DFT results

According to GFN1-xTB (tight binding), SiC [P$\bar{6}$m2, hexagonal] (-2% strain applied along the [1$\bar{1}$00] axis) has a ΔE vs. the undeformed cell of 6.632 meV/atom and a uniaxial stress (tension positive) of -6.718 GPa.

According to PBE, cubic ZrOS (+2.25% (001) biaxial strain) has an average electron effective mass of 1.00 m_e.

At the PBE+D3(BJ) level, a two-dimensional (2D) nanosheet of ordered Ge$_{0.5}$Sn$_{0.5}$I$_{2}$ (+0.75% in-plane biaxial strain) shows an E$_{vac}$ − E$_{CBM}$ of 4.0 eV.

According to HSEsol, Ga$_{2}$AlAs$_{3}$ [Imm2, orthorhombic] has a calculated E$_{g}$ (direct) of 1.667 eV.

According to PBEsol, ordered FeS$_{0.5}$Se$_{0.5}$ [P$\bar{6}$m2, hexagonal] (2 GPa) has a calculated E$_{gap}$ of 0.0 eV.

At the PBEsol level, intermetallic SmFe₂Pb₂ [No. 139] shows a net magnetization of 2.1 μB per atom.

According to PW91, TaVN$_{2}$ [Pmm2, orthorhombic] (remark: doubtful) has a DOS within ~0.2 eV of E$_{F}$ of 0.095 states/eV per atom.

According to PBEsol, SnC [P6$_{3}$mc, hexagonal] (+1.5% strain applied along the [1$\bar{1}$00] axis) has an average electron effective mass of 0.09 m_e.

According to optB88-vdW, Pt$_{2}$In$_{3}$Sn [R3m, rhombohedral] has a DOS within ~0.2 eV of E$_{F}$ of 0.405 states/eV per atom.

According to PBEsol, NbIrAl$_{2}$ [I$\bar{4}$m2, tetragonal] has an atomic volume of 15 Å3/atom.

At the rSCAN level, In$_{3}$P$_{2}$As [Pmn2$_{1}$, orthorhombic] (remark: doubtful: it includes the strain energy of another functional's geometry) shows an E − E(Pmm2 ordering) of -0.664 meV/atom.

At the LAK level, WPt2Si3 [Pmc21] (remark: doubtful: it includes the strain energy of another functional's geometry) shows a formation energy from the elements of -0.5 eV per atom.

According to PBE+D3, ordered In$_{0.5}$Al$_{0.5}$Bi [R3m, rhombohedral] (lattice fixed to that of InAlSb$_{2}$) has a shear modulus (VRH average) of 17.49 GPa, an E$_{Hill}$ of 47.63 GPa, a C$_{11}$ of 84.27 GPa, a C$_{12}$ of 46.84 GPa, a C$_{13}$ of 40.88 GPa and a C$_{33}$ of 91.09 GPa.

At the PBE level, rock-salt TiN [Fm-3m] (+2% biaxial strain in the (110) plane) shows an atomic volume of 10 Å3/atom. When unstrained TiN (Fm-3m) is measured, the volume is 9.49 Å³/atom (diffraction).

At the MACE-MPA-0 (machine-learned potential) level, Hf$_{2}$AuAl$_{3}$ [R$\bar{3}$m, rhombohedral] (+1.2% (11$\bar{2}$0) biaxial strain) shows a ΔE vs. the undeformed cell of 4.618 meV/atom and a direction-averaged in-plane stress σ$_{ip}$ (positive for tension) of 3.446 GPa.

According to SevenNet-l3i5 (machine-learned potential), RuIrCuAl [P4mm] has a shear modulus (VRH average) of 63.63 GPa, an E$_{Hill}$ of 173.6 GPa, a C$_{11}$ of 261.0 GPa, a C$_{12}$ of 166.7 GPa, a C$_{13}$ of 203.6 GPa and a C$_{33}$ of 246.6 GPa.

According to PW91, RuCoPdNi [Pmmm, orthorhombic] (lattice fixed to that of FeCoPdNi) has a calculated E$_{gap}$ of 0.0 eV.

At the LDA level, ordered In$_{0.5}$Ga$_{0.5}$As [P3m1, trigonal] shows a formation energy from the elements of -0.2 eV per atom.

At the LDA level, TiNbN$_{2}$ [P4/mmm, tetragonal] shows a density of 7.180 g/cm^3, a mean nearest-neighbour distance of 2.132 angstrom, a cell parameter a of 3.026 angstrom, a c lattice constant of 4.263 angstrom and a closest interatomic contact involving niobium of 2.132 angstrom.

At the HSE06 level, ordered Ba$_{0.5}$Ca$_{0.5}$TiO$_{3}$ [Amm2, orthorhombic] shows a calculated E$_{g}$ (direct) of 3.947 eV.

According to r²SCAN+rVV10, NiZrF$_{6}$ [Fm$\bar{3}$m, cubic] has a net magnetization of 0.2 μB per atom.

At the PBE level, ordered In$_{0.5}$Al$_{0.5}$P$_{0.5}$Sb$_{0.5}$ [P3m1, trigonal] (-1% (10$\bar{1}$0) biaxial strain) shows a c lattice constant of 7.064 angstrom, a density of 4.428 g/cm^3, a mean nearest-neighbour distance of 2.569 angstrom, a shortest P nearest-neighbour distance of 2.518 angstrom, a largest P–ligand distance in the first coordination shell of 2.568 angstrom and a relative change in the (10$\bar{1}$0) interplanar spacing of 0.782 %.

According to r²SCAN0+SOC, ordered ZnSe$_{0.5}$Te$_{0.5}$ [R3m, rhombohedral] has a calculated E$_{g}$ (direct) of 2.075 eV. Experiment gives ZnSe0.5Te0.5 (alloy, F-43m) a band gap of 2.12 eV.

At the r2SCAN level, Nb2GaC MAX phase [P63/mmc] shows a DOS within ~0.2 eV of E$_{F}$ of 0.417 states/eV per atom, a shear modulus (VRH average) of 114.0 GPa, an E$_{Hill}$ of 284.8 GPa, a C$_{11}$ of 324.1 GPa, a C$_{12}$ of 94.79 GPa and a C$_{13}$ of 143.3 GPa.

At the PET-OMAD-S+D3(BJ) (machine-learned potential) level, defect chalcopyrite ZnGa$_{2}$S$_{4}$ (-1% (001) biaxial strain) shows a ΔE vs. the undeformed cell of 0.872 meV/atom and a direction-averaged in-plane stress σ$_{ip}$ (positive for tension) of -0.746 GPa.

At the HSE06@PBE level, HfZrSiGeO8 [I-4m2] (+3% uniaxial strain along [110], other dimensions held) shows a calculated E$_{g}$ (direct) of 6.451 eV.

According to PBE+D3(BJ), SiAsCl [Ima2, orthorhombic] has an average electron effective mass of 0.61 m_e.

According to MACE-MPA-0 (machine-learned potential), ScNbH$_{2}$ [Pmmm, orthorhombic] (+2.4% strain applied along the [100] axis) has a ΔE vs. the undeformed cell of 2.315 meV/atom and a uniaxial stress (tension positive) of 2.584 GPa.

According to PBE, a two-dimensional (2D) nanosheet of HfSeTe has a cell parameter a of 3.871 angstrom, a mean nearest-neighbour distance of 2.756 angstrom and a distance between the outermost atomic planes of 3.341 angstrom.

At the PBE level, wurtzite InN [P6$_{3}$mc, hexagonal] (-2.25% (11$\bar{2}$0) biaxial strain) shows an atomic volume of 16 Å3/atom. Measurements on unstrained InN (P63mc) find a volume of 15.39 Å³/atom (diffraction).

According to PBE, anatase-type ZrO2 [I41/amd] (-1% biaxial strain in the (110) plane) has an average electron effective mass of 0.61 m_e.

According to PBEsol, ZnGaAlO$_{4}$ [Imma, orthorhombic] has an atomic volume of 10 Å3/atom.